GW (G0W0 from r2SCAN) gives WSTe (Imm2) a calculated smallest direct gap of 1.539 eV.
r2SCAN meta-GGA gives a (101) slab of BaZnSe2 (P4_2/m) (4.3 Å thin film) a calculated smallest direct gap of 2.644 eV.
HSE06 hybrid DFT predicts that a (010) slab of ZnWO4 (P2_1/c) (4.7 Å thin film) has a calculated smallest direct gap of 4.565 eV.
HSEsol gives a (010) slab of Cs2CaClI3 (Immm) (12.1 Å thin film) a calculated smallest direct gap of 4.767 eV.
MS2 gives a (100) slab of Cs2NbSeCl5 (I4mm) (14.6 Å thin film) a calculated smallest direct gap of 1.946 eV.
HISS predicts that a (100) slab of SrTe3 (P-42_1m) (3.9 Å thin film) has a calculated smallest direct gap of 1.970 eV.
HSE06+D3(BJ) predicts that a nanosheet of ThOPo (P4/nmm) (layer count 2) has a calculated smallest direct gap of 1.256 eV and a hole mass (harmonic mean over directions) of 0.237 m_e.
WC gives the (11-20) surface of InSbTe2 (R3m) (10.7 Å film) (remark: doubtful: the gap is so narrow that the bands may be crossed or inverted) a calculated smallest direct gap of 0.222 eV.
GW (G0W0 from r2SCAN) predicts that the (110) surface of SrSiAs2 (I-42d) (5.0 Å film) has a calculated smallest direct gap of 2.821 eV.
DFT (PBEsol) gives the (100) surface of GeSi3 (Pmmn) (5.8 Å film, hydrogen-capped) a calculated smallest direct gap of 1.404 eV.
HSEsol predicts that ordered Cd0.8Hg0.2Se (R3m) has a calculated smallest direct gap of 0.822 eV.
DFT (PBEsol) gives a (11-20)-oriented film of RbNaTlBi (about 11 Å thick, orientation given in the ordered crystal's axes, with lithium in place of the outermost sodium) a calculated smallest direct gap of 0.814 eV.
HSE06+D3(BJ) predicts that a sheet of Al2Se3 (P3m1) (1 layer) has a calculated smallest direct gap of 2.665 eV. Experiment gives bulk Al2Se3 (wurtzite, P63mc) a band gap of 3.1 eV (298 K).
rev-vdW-DF2 predicts that a (010) slab of GaAl2N3 (Cc) (14.1 Å thin film) has a calculated smallest direct gap of 2.474 eV. In the lab, GaAl2N3 (alloy, P63mc) shows a band gap of 4.87 eV (film, optical transmittance and reflectance).
r2SCAN meta-GGA gives a (001) slab of B-Ta2O5 (8.0 Å thin film) a calculated smallest direct gap of 3.466 eV. Experiment gives bulk Ta2O5 (Amm2) a band gap of 4.0 eV (powder, diffuse reflectance).
r2SCAN meta-GGA predicts that HgZn3STe3 (P3m1) (remark: doubtful: the gap is so narrow that the bands may be crossed or inverted) has a calculated smallest direct gap of 0.083 eV.
HSE06 hybrid DFT gives a (100) slab of BaMgO2 (P4/nmm) (7.8 Å thin film) a calculated smallest direct gap of 3.884 eV.
DFT (PBEsol) gives a (100) slab of CsRbBi2S4 (C2) (11.8 Å thin film) a calculated smallest direct gap of 1.861 eV.
DFT (PBEsol) gives a (010) slab of ordered PbSe0.5Te0.5 (C2/m) (11.1 Å thin film) a calculated smallest direct gap of 0.344 eV. Experimentally, bulk PbSe0.5Te0.5 (alloy, Fm-3m) has a band gap of 0.3 eV (300 K, optical gap).
HISS predicts that a (010) slab of Mg3S2Se (Immm) (5.3 Å thin film) has a calculated smallest direct gap of 3.962 eV.
HSEsol gives a (11-20) slab of K2CuIrH6 (P-3m1) (5.6 Å thin film) a calculated smallest direct gap of 3.380 eV.
DFT-LDA gives a sheet of α-MgCl2 (R-3m) (1 layer) a calculated smallest direct gap of 5.844 eV. Experimentally, bulk MgCl2 (R-3m) has a band gap of 9.2 eV.
HSE06 hybrid DFT predicts that a (11-20) slab of MgCd3Se3Te (P3m1) (4.4 Å thin film) has a calculated smallest direct gap of 3.182 eV.
sX-LDA predicts that TlBr (P6_3/mmc) has a calculated smallest direct gap of 2.514 eV. As measured, TlBr (Pm-3m) has a smallest direct gap of 3.05 eV (optical).
HSE06 hybrid DFT gives a (001) slab of NaGaAs (C2/m) (7.1 Å thin film) a calculated smallest direct gap of 1.385 eV.
HSEsol predicts that a nanosheet of ordered HfS1.5Se0.5 (P-3m1) (layer count 2) has a calculated smallest direct gap of 1.520 eV.
GW (G0W0 from r2SCAN) gives the (100) surface of Ca3N2 (C2/m) (4.9 Å film) a calculated smallest direct gap of 1.447 eV. Measurements on bulk Ca3N2 (α, anti-bixbyite, Ia-3) find a band gap of 1.55 eV.
DFT (PBEsol) predicts that PbTi2O5 (Pmmn) has a calculated smallest direct gap of 2.496 eV.
vdW-DF3-opt1 gives CsCaBr3 (Cmcm) a calculated smallest direct gap of 4.215 eV.
DFT-LDA gives a (101) slab of Tl2SeI4 (I4/mmm) (17.6 Å thin film) a calculated smallest direct gap of 1.249 eV.
r2SCAN+rVV10 predicts that a (010) slab of Ge3O4 (Pbam) (8.4 Å thin film) has a calculated smallest direct gap of 2.105 eV.
MS2 gives the (100) surface of K2PtH4 (P42/mnm) (13.9 Å film) a calculated smallest direct gap of 3.103 eV.